Q: What does RPA@r²SCAN give for AgLaPd2Al2 (No. 164)?
A: The formation energy is -0.67 eV atom⁻¹.

Q: What does PET-OMAD-S (machine-learned potential) give for SrCaAg2As2 (No. 164)?
A: The formation energy is -0.78 eV atom⁻¹.

Q: What does HSE06 give for A-type Y2O3?
A: The bulk modulus B is 152 GPa.
As measured, Y2O3 (Ia-3) has a bulk modulus of 145 GPa.

Q: What does r2SCAN give for pyrite-type RuO2?
A: The unit-cell edge length a is 4.844 Å, the ρ_calc is 7.777 g cm⁻³, the average nearest-neighbor distance is 1.983 Å and the mean nearest-neighbour (NN) distance of ruthenium for a coordination number of 6 is 1.983 Å.
Measurements on RuO2 (Pa-3) find a = 4.859 Å (time-of-flight neutron powder diffraction). Measurements on RuO2 (rutile, P42/mnm) find a density of 6.97 g/cm³.

Q: What does HSE06 give for Be8CoIrAl2 (No. 115) (1 + 1 superlattice)?
A: The onset energy of strong light absorption (abs. coeff. 10/μm) is 1.422 eV, the optical reflectivity at a wavelength of 589 nm is 45.25 %, the index of refraction n for 589 nm light is 4.760, the extinction coefficient k at 589 nm is 1.264, the index of refraction n for 193 nm light is 2.320 and the extinction coefficient k at 193 nm is 2.529.

Q: What does PBEsol give for Mo2Ni3Pt3 (R-3m) (1 + 1 superlattice)?
A: The volume is 13.5 Å³/atom.

Task: estimate the r2SCAN result for HfBi2 (No. 129).
Answer: volume 27.1 Å³/atom

Q: What does LDA give for ScInN2 (No. 115) (1 + 1 superlattice)?
A: The harmonic average of the effective mass of holes over crystal directions is 1.070 m_e, the arithmetic mean of the Voigt and Reuss shear moduli is 44.96 GPa, the Hill-averaged Young's modulus is 122.7 GPa, the νH is 0.365, the polycrystalline longitudinal elastic wave velocity vl is 6.239 km s⁻¹ and the speed of sound (shear waves, polycrystal) is 2.878 km s⁻¹.

Q: What does LDA give for RbCu2Cl2I (No. 11)?
A: The theoretical E_gap is 1.88 eV.

Q: What does HSE06 give for MnFeNi4Si2 (No. 123) (remark: doubtful: it includes the strain energy of another functional's geometry)?
A: The formation energy is -0.40 eV atom⁻¹.

Task: estimate the HSE06+D3(BJ) result for a nanosheet of Ni2SnTe2 (two layers, turned 180°, Te over Te).
Answer: vacuum work function 5.15 eV

Task: estimate the PBEsol result for LaYMgGa (No. 99).
Answer: near-Fermi-level density of states (DOS, window half-width ≈ 0.4 eV) 0.810 states/eV per atom

Q: What does BEEF-vdW give for sudovikovite (PtSe2) (remark: doubtful: it relaxed to a cell whose proportions differ from the given one's by over 8%)?
A: The formation energy is -0.35 eV atom⁻¹.

Task: estimate the MS-PBEl result for Y6AsPTe4 (No. 10) (1 + 1 superlattice) (remark: doubtful: it includes the strain energy of another functional's geometry).
Answer: formation energy -1.52 eV atom⁻¹

Task: estimate the PBEsol result for Pd6SeS (No. 38) (1 + 1 superlattice).
Answer: formation energy -0.21 eV atom⁻¹

Q: What does PBEsol give for LaGdTa2O8 (P-1) (2 + 2 superlattice)?
A: The volume is 13.0 Å³/atom.

Task: estimate the AM05 result for W2Rh4CuNi (P4/mmm) (1 + 1 superlattice).
Answer: near-Fermi-level density of states (DOS, window half-width ≈ 0.4 eV) 0.723 states/eV per atom

Task: estimate the r²SCAN+D3(BJ) result for a nanosheet of PbZnSeTe (two layers, turned 180°, Se over Zn).
Answer: bilayer binding energy 0.256 J/m²

Task: estimate the PBEsol+D3(BJ) result for a nanosheet of SiS2 (two layers, turned 180°, S over S).
Answer: bilayer binding energy 0.345 J/m²

Task: estimate the r2SCAN result for SrCdSb2 (No. 129).
Answer: volume 29.9 Å³/atom

Task: estimate the HISS result for Heusler FeCo2Ge (No. 225).
Answer: volume 11.6 Å³/atom

Q: What does HISS give for MgCdSc4O2 (No. 166) (1 + 1 superlattice)?
A: The theoretical E_gap is 0.00 eV.

Task: estimate the PET-OMAD-S+D3(BJ) (machine-learned potential) result for In2SeSH2 (No. 1) (1 + 1 superlattice) (remark: doubtful: it relaxed to a cell whose proportions differ from the given one's by over 8%).
Answer: arithmetic mean of the Voigt and Reuss shear moduli 12.68 GPa, Hill-averaged Young's modulus 31.10 GPa, highest zone-center phonon frequency of the computed cell 3913 cm^-1 and νH 0.226

Task: estimate the MACE-MPA-0+D3(BJ) (machine-learned potential) result for Hg3ZnSeSTe2 (P3m1) (1 + 1 superlattice).
Answer: arithmetic mean of the Voigt and Reuss shear moduli 12.15 GPa, Hill-averaged Young's modulus 33.50 GPa, elastic constant C11 62.62 GPa, elastic constant C12 39.27 GPa, elastic constant C13 32.78 GPa and elastic constant C33 79.30 GPa

Task: estimate the HISS result for TaNbN2 (No. 51) (3 + 3 superlattice).
Answer: volume 10.4 Å³/atom

Task: estimate the PBEsol+DMFT result for RuB2 (Pmmn).
Answer: maximum PM-phase persistent d-shell moment 0.000 μB, largest instantaneous d-electron local moment 1.505 μB and quasiparticle mass enhancement factor m*/mb 1.074

Task: estimate the PET-OMAD-S (machine-learned potential) result for HfZrSiGeSe8 (No. 3) (2 + 2 superlattice).
Answer: formation energy -0.69 eV atom⁻¹

Task: estimate the r2SCAN result for Zr6Al2BC (R-3m) (2 + 2 superlattice).
Answer: ρ_calc 5.449 g cm⁻³, average nearest-neighbor distance 2.464 Å, unit-cell edge length a 6.456 Å, c-axis length 31.61 Å, mean nearest-neighbour (NN) distance of carbon for a coordination number of 6 2.264 Å and mean nearest-neighbour (NN) distance of boron for a coordination number of 6 2.300 Å

Task: estimate the SevenNet-0 (machine-learned potential) result for Zr2V2GeSi (P4mm).
Answer: bulk modulus B 163 GPa

Q: What does PET-OMat-S (machine-learned potential) give for Cs2Cd2PSb (No. 99)?
A: The formation energy is -0.35 eV atom⁻¹.

Task: estimate the PET-MAD-S 1.6 (machine-learned potential) result for CdHgC2N4 (No. 166) (1 + 1 superlattice).
Answer: formation energy 0.17 eV atom⁻¹

Q: What does HSE06 give for Y2SnGe (C2/m) (2 + 2 superlattice)?
A: The volume is 25.0 Å³/atom.